First-principles data

| Compound | Space group | System | Theory | Remark | ω_max(Γ) [cm^-1] | expt. |
|---|---|---|---|---|---|---|
| MnCoPd₃Ni₃ | P4̄m2 | - | PET-OMat-S (machine-learned potential) | without LO-TO splitting | 247 | - |
| SnGeP₂ | I4̄2d | - | PET-MAD-S 1.6 (machine-learned potential) | without LO-TO splitting | 352 | - |
| 10H-silicon carbide | P3m1 | - | PBEsol | without LO-TO splitting | 942 | SiC (3-layer polytype, F-43m): highest zone-centre phonon 795 cm⁻¹ (Raman) |
| NiSe (nickel(II) selenide) | P4₂/mmc | uniaxially strained by +3% along [001] | PET-OMat-S (machine-learned potential) | without LO-TO splitting | 294 | - |
| Heusler Rh2CuSn | Fm-3m | +2.4% biaxial strain in the (001) plane | PBEsol | without LO-TO splitting | 205 | - |
| Y2CaSe4 | Fd-3m | - | PET-OMAD-S (machine-learned potential) | without LO-TO splitting | 230 | - |
| WSSe | P3̄m1 | uniaxially strained by -0.75% along [112̄0] | PBE+D3(BJ) | without LO-TO splitting | 422 | WSSe (Janus 2H-type monolayer, P3m1): highest zone-centre phonon 420 cm⁻¹ (monolayer, 298 K, Raman) |
| TiTaAl₂ | P4/mmm | - | PBE | without LO-TO splitting | 304 | - |
| Al3GaO6 | Cm | - | r2SCAN | without LO-TO splitting | 823 | - |
| wurtzite cadmium sulphide | P6₃mc | - | PBE | without LO-TO splitting | 282 | CdS (F-43m): highest zone-centre phonon 246 cm⁻¹ (film, 4.1 nm, 100 K, in situ resonant Raman) |
| GaSe | - | sheet, on the lattice of GaS | PET-OMat-S+D3(BJ) (machine-learned potential) | without LO-TO splitting | 321 | - |
| SnSi3O8 | C2 | - | PBEsol | without LO-TO splitting | 1161 | - |
| CsCl-type YRh | - | at 8 gigapascals | SevenNet-l3i5 (machine-learned potential) | without LO-TO splitting | 147 | - |
| InPS₄ | I4̄ | biaxially strained by +2% in the (001) plane | PBE | without LO-TO splitting | 524 | - |
| wurtzite aluminum nitride | - | - | PET-MAD-S 1.6 (machine-learned potential) | without LO-TO splitting | 732 | AlN (F-43m): highest zone-centre phonon 646 cm⁻¹ (film, infrared spectroscopic ellipsometry) |
| HfTiC₂ | P4/mmm | - | PET-MAD-S 1.6 (machine-learned potential) | without LO-TO splitting | 640 | - |
| Ge3C | P-6m2 | - | GFN1-xTB (tight binding) | without LO-TO splitting | 777 | - |
| MoSe2 | - | sheet, +0.5% uniaxial strain along a shortest lattice vector | GFN1-xTB (tight binding) | without LO-TO splitting | 302 | - |
| InAlZnO₄ | R3m | - | PBEsol | without LO-TO splitting | 675 | - |
| Ag₂Au₂SSe | Amm2 | - | SevenNet-0 (machine-learned potential) | without LO-TO splitting | 256 | - |
| Hg5Se2Te3 | I-4m2 | - | PBE | without LO-TO splitting | 143 | - |
| Nb3AsP2 | Cc | - | PET-OMat-S (machine-learned potential) | without LO-TO splitting | 374 | - |
| AgSbS₂ (silver antimony sulfide) | Pmmm | - | PET-OMat-S (machine-learned potential) | without LO-TO splitting | 254 | - |
| GeSSe | - | 2D sheet, uniaxial ΔL/L0 = -1.2% along the in-plane direction orthogonal to a shortest lattice vector | PBE | without LO-TO splitting | 355 | - |
| zinc-blende InSb | F-43m | +3% biaxial strain in the (001) plane | r2SCAN | without LO-TO splitting | 168 | unstrained InSb (F-43m): highest zone-centre phonon 179.5 cm⁻¹ (300 K, THz-TDS and far-FTIR reflectivity) |
| InGaPAs | P3m1 | +1% biaxial strain in the (11-20) plane, other dimensions held | PBEsol | without LO-TO splitting | 327 | - |
| Cu₂S (cuprous sulfide) | P4₃2₁2 | uniaxially strained by -1% along [110] | r2SCAN | without LO-TO splitting | 325 | - |
| Ga₃PSb₂ | Imm2 | -3.6% (010) biaxial strain, out-of-plane dimension fixed | MACE-MPA-0 (machine-learned potential) | without LO-TO splitting | 371 | - |
| HgZnSTe | R3m | - | PBE | without LO-TO splitting | 276 | - |
| HfZrS4 | - | sheet, +1.6% uniaxial strain along a shortest lattice vector | PBEsol | without LO-TO splitting | 330 | - |
| ZrSiN₂O | Cm | - | MACE-MPA-0 (machine-learned potential) | without LO-TO splitting | 814 | - |
| tetragonal germania | - | +1% (001) biaxial strain, out-of-plane dimension fixed | PBE+D3(BJ)-ATM | without LO-TO splitting | 781 | unstrained GeO2 (rutile-type, P42/mnm): highest zone-centre phonon 873 cm⁻¹ (300 K, micro-Raman spectroscopy) |